{"formula": "ZrNbW2C2", "sg": "Pm", "xc": "r2SCAN", "resistivity at 300 K [μΩ cm]": 31.4}
{"formula": "LiRuF₆", "sg": "P312", "xc": "PBEsol", "calculated band gap [eV]": 0.99}
{"formula": "SrRhGe2Si", "sg": "I4mm", "xc": "PBEsol", "energy of formation [eV per atom]": -0.63}
{"formula": "AgNi₅", "sg": "Pmmm", "case": "fixed AgCu₅ cell", "xc": "HSE06", "calculated band gap [eV]": 0.00}
{"formula": "AgLiSn₂Br₆", "sg": "R3", "case": "fixed NaLiSn₂Br₆ cell", "xc": "DD-RSH-CAM", "calculated smallest direct gap [eV]": 4.617}
{"formula": "In5As4Sb", "sg": "R3m", "case": "+1.5% uniaxial strain along [11-20], other dimensions held", "xc": "PBEsol", "energy relative to the unstrained cell [meV/atom]": 1.690, "uniaxial stress, positive in tension [GPa]": 1.259}
{"formula": "Ca2MgSe3", "sg": "P-3m1", "xc": "PBEsol", "energy of formation [eV per atom]": -1.77}
{"formula": "Cr7Al2", "sg": "P-3m1", "xc": "HSE03", "density of states within about 0.2 eV of the Fermi level [states/eV per atom]": 0.471}
{"formula": "MgPbSn4Se5S", "sg": "Pm", "xc": "r2SCAN", "remark": "doubtful: the cell and its end members may not have kept one structure", "energy of mixing from MgPbSn4Se6 and MgPbSn4S6 in the P2/m structure [meV/atom]": -7.629}
{"formula": "W2Mo4RuAg", "sg": "Pmmm", "xc": "PBEsol", "energy of formation [eV per atom]": 0.25}
{"formula": "PdIn₂SnBi", "sg": "P3m1", "case": "fixed CuIn₂SnBi cell", "xc": "r2SCAN", "mean distance to the nearest neighbour [Å]": 2.794, "mean distance from the Pd site to its 7 nearest neighbours [Å]": 2.781}
{"formula": "coloradoite (HgTe)", "case": "+1.5% equibiaxial strain in (110)", "xc": "r2SCAN", "remark": "without LO-TO splitting", "top optical phonon [cm⁻¹]": 97, "measured": "HgTe (zinc blende, F-43m): highest zone-centre phonon = 116 cm⁻¹ (film, 1.5 K, resonant Raman scattering)"}
{"formula": "Ra3SrSe4", "sg": "Cmmm", "xc": "PBEsol", "bulk modulus [GPa]": 39}
{"formula": "wurtzite GaN", "case": "applied [112̄0]–[11̄00] shear of +6.75%", "xc": "LDA", "energy relative to the unstrained cell [meV/atom]": 17.96, "shear stress [GPa]": 7.676}
{"formula": "Ga₂AlN₂P", "sg": "P3m1", "case": "-1% equibiaxial strain in (112̄0)", "xc": "HSEsol", "calculated band gap [eV]": 0.00}
{"formula": "YRh₂Sn", "sg": "I4/mmm", "case": "applied [110]–[001] shear of +3%", "xc": "r2SCAN", "density of states within about 0.2 eV of the Fermi level [states/eV per atom]": 0.373, "mean Fermi velocity [10⁵ m/s]": 5.705, "energy relative to the unstrained cell [meV/atom]": 3.370, "shear stress [GPa]": 1.994}
{"formula": "LaAl₃C₃", "sg": "P6₃/mmc", "xc": "PET-MAD-S 1.6 (machine-learned potential)", "shear modulus (Hill average) [GPa]": 114.4, "Young's modulus (Hill average) [GPa]": 269.4, "elastic constant C11 [GPa]": 286.1, "elastic constant C12 [GPa]": 63.57, "elastic constant C13 [GPa]": 63.82, "elastic constant C33 [GPa]": 299.5}
{"formula": "TiNiCuAl", "sg": "F4̄3m", "xc": "EAM (force field)", "lowest optical phonon at the zone centre (negative if imaginary) [cm⁻¹]": 161.8}
{"formula": "HfTi₂VN₄", "sg": "P3m1", "xc": "MACE-MPA-0 (machine-learned potential)", "bulk modulus [GPa]": 256}
{"formula": "PdNiAuIn", "sg": "Pmmm", "case": "-1% biaxial strain in the (001) plane", "xc": "rev-vdW-DF2", "density of states within about 0.2 eV of the Fermi level [states/eV per atom]": 0.274, "energy relative to the unstrained cell [meV/atom]": 2.110, "mean in-plane stress, positive in tension [GPa]": -2.167}
{"formula": "AuAl₆Si₂", "sg": "P6̄2m", "xc": "MACE-MPA-0 (machine-learned potential)", "bulk modulus [GPa]": 91}
{"formula": "Sn₇C", "sg": "Pm", "xc": "MACE-MPA-0 (machine-learned potential)", "lowest optical phonon at the zone centre (negative if imaginary) [cm⁻¹]": 35.83}
{"formula": "Pt5CdP", "sg": "P4/mmm", "xc": "HSE06", "density of states within about 0.2 eV of the Fermi level [states/eV per atom]": 0.295}
{"formula": "BaPdZn2In", "sg": "Imm2", "case": "at 2 GPa", "xc": "HSE12s", "volume [Å³ per atom]": 23.3}